DFT results

[DFT (PBEsol)] SrCa5Te6 (C2/m): total (electronic + ionic) dielectric constant = 12
[r2SCAN meta-GGA] α-zinc pyrovanadate, -0.5% uniaxial strain along [001]: total (electronic + ionic) dielectric constant = 9 [expt.: unstrained Zn2V2O7 (C2/c): static permittivity 9.67 (polycrystal, microwave dielectric measurement)]
[DFT (PBEsol)] SrAl2S4 (strontium thioaluminate) (#97): total (electronic + ionic) dielectric constant = 9
[r²SCAN+D4] CdZn3SeTe3 (#160): total (electronic + ionic) dielectric constant = 10
[r2SCAN meta-GGA] PbB2ZrS3O3 (P1): total (electronic + ionic) dielectric constant = 17
[r²SCAN+D3(BJ)-ATM] Rb2TlInO4 (#10), -1% biaxial strain in the (010) plane: total (electronic + ionic) dielectric constant = 11
[r²SCAN+D4] Mg2Si2P3As (#5): total (electronic + ionic) dielectric constant = 10
[r²SCAN+D3(BJ)-ATM] SrV2O6 (C2/m): total (electronic + ionic) dielectric constant = 23
[DFT (PBEsol)] Li2InGaSe4 (I-4), at 8 GPa: total (electronic + ionic) dielectric constant = 9
[DFT (PBEsol)] Ca3Hf2ZrN6 (#12) (remark: doubtful): total (electronic + ionic) dielectric constant = 69
[r2SCAN meta-GGA] K2NaN9 (C2/m): total (electronic + ionic) dielectric constant = 4
[DFT (PBEsol)] Li2GeSe2Te (#44), +3% biaxial strain in the (001) plane, other dimensions held (remark: doubtful): total (electronic + ionic) dielectric constant = 10
[DFT (PBEsol)] TlSbF6 (thallium hexafluoroantimonate) (#12): total (electronic + ionic) dielectric constant = 5
[r²SCAN+D3(BJ)-ATM] CsScS2 (P63/mmc), at 6 GPa: total (electronic + ionic) dielectric constant = 12
[r2SCAN meta-GGA] SrAg2PbCl6 (#148), at 3 GPa: total (electronic + ionic) dielectric constant = 9
[DFT (PBEsol)] K6B2SbAsP2 (#1): total (electronic + ionic) dielectric constant = 10
[DFT (PBEsol)] Li2SrSnTe2Se2 (#42) (remark: doubtful): total (electronic + ionic) dielectric constant = 14
[DFT (PBEsol)] Be2CdHgSe4 (#82): total (electronic + ionic) dielectric constant = 12
[DFT (PBEsol)] TiPdPb (#216) (remark: doubtful): total (electronic + ionic) dielectric constant = 32
[r2SCAN meta-GGA] SrAs2O6 (#12): total (electronic + ionic) dielectric constant = 26
[r²SCAN+D4] Al3PO7 (#160): total (electronic + ionic) dielectric constant = 7
[r2SCAN meta-GGA] monoclinic hafnium molybdate (#15), -1% biaxial strain in the (001) plane: total (electronic + ionic) dielectric constant = 12
[r²SCAN+D4] LiLuC2O6 (R-3), +0.8% uniaxial strain along [0001]: total (electronic + ionic) dielectric constant = 11
[r2SCAN meta-GGA] two-layer pseudowollastonite (calcium metasilicate), +1.2% uniaxial strain along [001]: total (electronic + ionic) dielectric constant = 9 [expt.: unstrained CaSiO3 (α, C2/c): static permittivity 6.82 (ceramic, at microwave frequency)]